Compound & Space group & System & Functional & Remark & Result & measured \\
\hline
Sc2Pt3Si2 (010) surface & Pbam & 4.4 Å thick & DFT (PBE) & - & E_surf 1.71 J m-2 & - \\
Pb2SSe & P4/nmm & - & r2SCAN meta-GGA & - & volume per atom 28.1 A^3/atom & - \\
HgZnSe2 & P3m1 & - & HSE06 hybrid DFT & - & calculated electronic band gap 0.67 eV & - \\
α-Zr & P63/mmc & neutral zirconium vacancy (VZr), calculated in a cell of 36 atoms & DFT (PBE) & - & DOS near EF (about ±0.4 eV) 1.145 states/eV per atom & - \\
MnAu4 & I4/m & (110) surface, 13.7 Å film & r2SCAN meta-GGA & doubtful: it includes the strain energy of another functional's geometry & E_surf 1.16 J m-2 & - \\
CSi7 & Cm & - & r2SCAN meta-GGA & - & volume per atom 17.3 A^3/atom & - \\
VCoSi & F-43m & substitutional palladium impurity at the cobalt site (Pd_Co), doped with 12.5% palladium & r2SCAN+rVV10 & - & calculated widest band gap in the vicinity of the Fermi level 0.658 eV; calculated highest occupied to lowest unoccupied eigenvalue gap 0.000 eV & - \\
Cd2Zn2SeTe3 & R3m & - & SevenNet-l3i5 (machine-learned potential) & - & ΔHf -0.51 eV atom⁻¹ & - \\
anatase TiO2 & - & substitutional fluorine impurity at the oxygen site (FO), doped at 1 in 20, biaxially strained by +2.4% in the (001) plane & DFT (PBE) & - & calculated widest band gap in the vicinity of the Fermi level 2.139 eV; calculated highest occupied to lowest unoccupied eigenvalue gap 0.000 eV & undoped TiO2 (anatase, I41/amd): band gap = 3.14 eV (powder, single-beam photoacoustic spectroscopy) \\
KHg2 & Imma & substitutional sodium impurity at the potassium site (NaK), substituted fraction x = 1/8 & DFT (PBEsol) & - & DOS near EF (about ±0.4 eV) 0.454 states/eV per atom & - \\
InAl2N2P & P3m1 & substitutional carbon impurity at the nitrogen site (CN) (next to 3 Al and 1 In), doped with 25% carbon & r2SCAN+rVV10 & - & DOS near EF (about ±0.4 eV) 0.183 states/eV per atom & - \\
orthorhombic perovskite MgGeO3 & - & - & HSE06@PBE & - & calculated electronic band gap 4.60 eV & MgGeO3 (Pbca): optical gap = 5.68 eV (polycrystal, 295 K, diffuse reflectance) \\
InGaSb2 & Cm & substitutional zinc impurity at the gallium site (ZnGa) (6-fold site), substituted fraction x = 1/8 & DFT (PBEsol) & - & DOS near EF (about ±0.4 eV) 0.386 states/eV per atom & - \\
K3B2TaNb2O12 & Amm2 & - & r2SCAN meta-GGA & - & volume per atom 13.2 A^3/atom & - \\
GaS & R-3m & sheet, 1 layer & PET-MAD-S 1.6+D3(BJ) (machine-learned potential) & - & ΔHf -0.79 eV atom⁻¹ & - \\
Ta4WC5 & I4/m & - & PET-OMAD-S (machine-learned potential) & - & elastic stiffness c44 103.2 GPa & - \\